Compound	Symmetry	System	Method	Remark	Result	measured
HfSSe	P3m1	sheet, 2 layers	PBE+D3(BJ)	-	energy of cleavage 0.43 J/m²	-
altaite (PbTe)	-	V_Pb^{0}, periodic cell with 32 atoms	PBEsol	doubtful: the moment doesn't fit the electron count, so bands are partly filled on this k-mesh	cell spin magnetic moment 0.952 μB; maximum local spin moment 0.052 μB	-
L10 FePt	#123	(110)-oriented surface, d_slab = 11.4 Å	PBEsol	-	net spin moment 1.66 μB per atom	-
1T-HfS2	-	isolated sheet, 4 layers thick	SevenNet-0+D3(BJ) (machine-learned potential)	-	energy of cleavage 0.44 J/m²	-
ordered Ge0.5Si2.5N4	#6	Si_N^{0} (site 8 of 8), periodic cell with 28 atoms	r²SCAN	-	cell spin magnetic moment 1 μB; maximum local spin moment 0.258 μB	-
O3-NaTiO2	#166	(11-20)-oriented surface, d_slab = 7.5 Å	PBE	-	vacuum work function 1.94 eV	-
Cd4ZnS3Se2	#44	(100)-oriented surface, d_slab = 4.1 Å	LDA	-	surface energy per unit area 0.42 J/m²	-
cotunnite-type BaCl2	-	(010)-oriented surface, d_slab = 4.7 Å	r²SCAN	-	electron affinity 1.80 eV	-
InAlS3	#148	Sn_Al, site fraction 1/6	PBEsol	doubtful	cell spin magnetic moment 0.376 μB; maximum local spin moment 0.079 μB	-
HfSeTe	#156	isolated sheet, 3 layers thick	PBEsol	-	density of states within about 0.2 eV of the Fermi energy 0.188 states/eV per atom	-
VRu2IrO8	#6	-	revPBE	doubtful: it includes the strain energy of another functional's geometry	ΔHf -1.09 eV per atom	-
ordered GaP0.2As0.8	#160	(11-20)-oriented surface, d_slab = 7.9 Å	PBEsol	-	E_vac − E_VBM 5.03 eV	-
LaYO3	#164	(11-20)-oriented surface, d_slab = 7.5 Å	LDA	-	surface energy per unit area 1.35 J/m²	-
CoCu3	#63	-	MEAM (force field)	-	G_VRH 58.48 GPa; polycrystalline Young's modulus (Hill) 155.9 GPa; Poisson's ratio νH in the Hill approximation 0.333; isotropic aggregate VP 5.152 km s⁻¹; transverse acoustic velocity vT in polycrystalline form 2.576 km s⁻¹; elastic Debye temperature θD 378.4 K	-
BaZrO2	#160	-	PBE	-	a-axis length 3.738 Å; c-axis lattice parameter 20.72 Å; D_calc 5.178 g cm⁻³; average nearest-neighbor distance ⟨dNN⟩ 2.181 Å; shortest interatomic contact 1.979 Å	-
KI	-	(001) slab, roughly 10 angstroms thick	HSE06	-	E_vac − E_VBM 6.41 eV	-
Nb2W2MoS10	-	As_S (site 4 of 5) in a sheet, site fraction 1/20	r²SCAN	-	vacuum work function 6.02 eV	-
InAl2P3	#156	-	PBE	-	a-axis length 3.995 Å; c-axis lattice parameter 9.807 Å	-
SnGe2N4	#74	-	PBEsol	-	theoretical largest gap near EF 0.738 eV; theoretical E_LUMO − E_HOMO 0.738 eV	-
Tl2O	#166	isolated sheet, 1 monolayer	rVV10	-	theoretical bandgap 0.96 eV	-
zinc-blende AlAs	F-43m	-	r²SCAN	-	cell volume per atom 22.9 Å³ per atom	volume 22.67 Å³/atom (diffraction)
stishovite (SiO2)	#136	V_Si^{0}, silicon-rich, 24 atoms/cell	PBEsol+D3(BJ)	doubtful: it includes the strain energy of another functional's geometry	E_f 14.28 eV	-
NaCu3TiSe4	#215	-	PBEsol	-	ΔHf -0.65 eV per atom	-
rutile TiO2	P42/mnm	-	PBE	-	cell volume per atom 10.7 Å³ per atom	volume 10.41 Å³/atom (diffraction)
LiAlS2	P3m1	Cd substituting for Al, 1 in 9	r²SCAN	doubtful: it includes the strain energy of another functional's geometry	ΔE_sub 1.84 eV	-
β-AlH3	-	V_Al^{0}, periodic cell with 64 atoms	PBEsol	doubtful	cell spin magnetic moment 1 μB	-
Sc2In2AlN5	Imm2	(010) surface, 6.9 Å film	PBE	-	average nearest-neighbor distance ⟨dNN⟩ 2.199 Å; distance between the top and bottom atomic planes of the slab 4.736 Å; shortest interatomic contact 2.076 Å	-
double perovskite Ba2CaMoO6	-	(110)-oriented surface, d_slab = 5.9 Å	PW91	-	E_vac − E_VBM 4.50 eV	-
B2 LiMg	Pm-3m	-	PBEsol	-	D_calc 1.301 g cm⁻³; average distance between Li and its 8 nearest neighbours 2.959 Å; average distance between Mg and its 8 nearest neighbours 2.959 Å	-
Pd	-	(001) slab, ~14 Å thick, outermost Pd replaced by Rh	PBEsol	-	density of states within about 0.2 eV of the Fermi energy 2.212 states/eV per atom	-
TaSnSe4	P-3m1	neutral Se vacancy (next to 3 Ta), 24-atom cell	PBE+D3(BJ)	-	average outward movement of the atoms coordinating the defect site 0.414 Å; greatest distance moved by any host atom 0.461 Å	-
CeTe	#225	(001)-oriented surface, d_slab = 12.5 Å	PBEsol	-	vacuum work function 3.12 eV	-